Simulation summary

A Sb-for-S substitution (Sb_S) in WSSe (space group P-6m2) (1 in 8) was studied in PBE+D3(BJ), where its lattice constant a equals 3.240 Å, its lattice constant c equals 12.49 Å, its mean distance from the doped site to its 3 nearest neighbours equals 2.732 Å and its change in volume per atom equals 1.809 %. 2H delafossite copper aluminum oxide was studied in DFT-PBEsol, where its lattice constant a equals 2.857 Å, its lattice constant c equals 11.34 Å, its density equals 5.075 g/cm³, its mean distance to the nearest neighbour equals 1.878 Å and its shortest distance between two atoms equals 1.866 Å. When CuAlO2 (P63/mmc) is measured, a = 2.863, c = 11.314 Å (delafossite, 2H). When CuAlO2 (rhombohedral, R-3m) is measured, the density is 5.104 g/cm³ (X-ray). Sr2HfZrO6 (space group P2_1/c) was studied in DFT-PBE, where its lattice constant a equals 8.243 Å, its lattice constant b equals 5.816 Å, its lattice constant c equals 5.860 Å, its density equals 6.394 g/cm³, its mean distance to the nearest neighbour equals 2.191 Å and its β of the conventional cell equals 90.00 °. CdI2-type hafnium disulfide was studied in PBE+D3(BJ), where its lattice constant a equals 3.607 Å and its lattice constant c equals 5.763 Å. As measured, HfS2 (P-3m1) has a = 3.63, c = 5.86 Å (1T layered). Within DFT-PBE, rhodium(III) oxide (space group R-3c) is found to have a lattice constant a of 5.176 Å, a lattice constant c of 14.02 Å, a density of 7.774 g/cm³, a mean distance to the nearest neighbour of 2.050 Å and a shortest distance between two atoms of 2.050 Å. Experimentally, Rh2O3 (R-3c) has a = 5.108, c = 13.87 Å (corundum, low-temperature modification) and a density of 8.2 g/cm³ (rhombohedral). Within DFT-PBEsol, Cl substituting for O (next to 1 Ti) in tetragonal PbTiO3 (space group P4mm) (5.56% Cl) is found to have a lattice constant a of 3.872 Å, a lattice constant c of 4.482 Å, a mean distance from the doped site to its nearest neighbour of 2.399 Å and a change in volume per atom of 6.763 %. In2Al2AsSb3 (space group Pmm2) was studied in DFT-PBE, where its lattice constant a equals 4.451 Å, its lattice constant b equals 8.950 Å and its lattice constant c equals 6.297 Å. Within PBE+D3(BJ), an As-for-S substitution (As_S) (site 1 of 4) in NbW2MoS8 (space group P-6m2) (1 in 24) is found to have a lattice constant a of 3.195 Å, a lattice constant c of 23.95 Å, a mean distance from the doped site to its 3 nearest neighbours of 2.552 Å and a change in volume per atom of 0.046 %. TiCoGe (space group P-62m) was studied in DFT-PBE, where its lattice constant a equals 6.178 Å, its lattice constant c equals 3.756 Å, its density equals 7.200 g/cm³, its mean distance to the nearest neighbour equals 2.470 Å and its mean distance from Ge to its 9 nearest neighbours equals 2.528 Å. When it is measured, a = 6.222, c = 3.727 Å (Fe2P type, hexagonal, X-ray diffraction). Within DFT-PBEsol, a N-for-O substitution (N_O) (site 2 of 3) in tantalum pentoxide (space group C2/m) (1 in 20) is found to have a lattice constant a of 8.597 Å, a lattice constant b of 6.731 Å, a lattice constant c of 5.800 Å, a mean distance from the doped site to its 2 nearest neighbours of 1.957 Å and a change in volume per atom of 0.844 %. Within r2SCAN+D3(BJ), an As-for-S substitution (As_S) (site 5 of 6) in WTiMoS6 (space group P3m1) (4.17% As) is found to have a lattice constant a of 3.231 Å, a lattice constant c of 18.00 Å, a mean distance from the doped site to its 3 nearest neighbours of 2.531 Å and a change in volume per atom of -0.352 %. Within DFT (LDA), SiSn (space group Pmma) is found to have a lattice constant a of 4.138 Å, a lattice constant b of 4.213 Å, a lattice constant c of 5.966 Å, a density of 4.687 g/cm³, a mean distance to the nearest neighbour of 2.490 Å and a shortest distance between two atoms other than H of 2.410 Å. Fe3PtNi2 (space group Cmmm) was studied in DFT-PBE, where its lattice constant a equals 3.664 Å, its lattice constant b equals 10.86 Å, its lattice constant c equals 3.687 Å, its density equals 10.86 g/cm³, its mean distance to the nearest neighbour equals 2.536 Å and its shortest distance between two atoms equals 2.496 Å. Hg2SeTe (space group P3m1) was studied in DFT (LDA), where its lattice constant a equals 4.432 Å, its lattice constant c equals 7.263 Å, its density equals 8.167 g/cm³, its mean distance to the nearest neighbour equals 2.678 Å and its shortest distance between two atoms equals 2.635 Å. Within DFT-PBE, a C-for-N substitution (C_N) in Cu4SnN4 (space group P-43m) (1 in 16) is found to have a lattice constant a of 4.810 Å, a mean distance from the doped site to its 5 nearest neighbours of 2.051 Å and a change in volume per atom of 0.095 %. Within DFT-PBEsol, a Se-for-Cl substitution (Se_Cl) in a sheet of zirconium nitride chloride (1 in 8) is found to have a lattice constant a of 3.519 Å, a lattice constant b of 4.108 Å, a height between the outermost atoms of 5.821 Å, a mean distance from the doped site to its 2 nearest neighbours of 2.747 Å and a change in area per atom of 0.163 %. CdZn2S3 (space group P3m1) was studied in DFT-r2SCAN, where its lattice constant a equals 3.912 Å and its lattice constant c equals 9.708 Å. 4H-Ge (space group P63/mmc) was studied in DFT-PBE, where its lattice constant a equals 4.067 Å, its lattice constant c equals 13.33 Å, its density equals 5.054 g/cm³, its mean distance to the nearest neighbour equals 2.488 Å and its shortest distance between two atoms other than H equals 2.485 Å. In the lab, Ge (P63/mmc) shows a = 3.99, c = 13.107 Å (4-layer polytype, powder X-ray diffraction refinement). In the lab, Ge (diamond cubic, Fd-3m) shows a density of 5.323 g/cm³ (293 K). tetragonal barium titanate was studied in DFT-PBE, where its lattice constant a equals 3.996 Å, its lattice constant c equals 4.227 Å, its density equals 5.735 g/cm³, its mean distance to the nearest neighbour equals 2.093 Å and its mean distance from Ba to its 12 nearest neighbours equals 2.885 Å. Experiment gives it a = 3.996, c = 4.031 Å (neutron powder diffraction) and a density of 6.01 g/cm³ (ceramic, sintered, made by direct writing, near full density). Within DFT-PBE, BeZnO2 (space group P3m1) is found to have a lattice constant a of 2.971 Å and a lattice constant c of 5.013 Å. Within DFT-PBEsol, a Zn-for-Al substitution (Zn_Al) in YAl2N3 (space group Cmc2_1) (12.5% Zn) is found to have a lattice constant a of 10.16 Å, a lattice constant b of 5.772 Å, a lattice constant c of 5.109 Å, a mean distance from the doped site to its 4 nearest neighbours of 2.015 Å and a change in volume per atom of 1.031 %. A Se-for-P substitution (Se_P) in niobium phosphide (space group I4_1md) (under -2% of biaxial strain in the (001) plane, 1 in 18) was studied in DFT-PBE, where its lattice constant a equals 3.276 Å, its lattice constant c equals 11.71 Å, its mean distance from the doped site to its 6 nearest neighbours equals 2.571 Å and its change in volume per atom equals 0.215 %. Bi substituting for S (site 1 of 2) in ZnPS3 (space group C2/m) (1 in 18) was studied in rev-vdW-DF2, where its lattice constant a equals 5.996 Å, its lattice constant b equals 10.47 Å, its lattice constant c equals 6.832 Å, its mean distance from the doped site to its nearest neighbour equals 2.682 Å and its change in volume per atom equals 3.543 %. TiMoC2 (space group R-3m) was studied in DFT-r2SCAN, where its lattice constant a equals 3.055 Å, its lattice constant c equals 15.15 Å, its density equals 6.827 g/cm³, its mean distance to the nearest neighbour equals 2.164 Å and its shortest distance between two atoms equals 2.159 Å.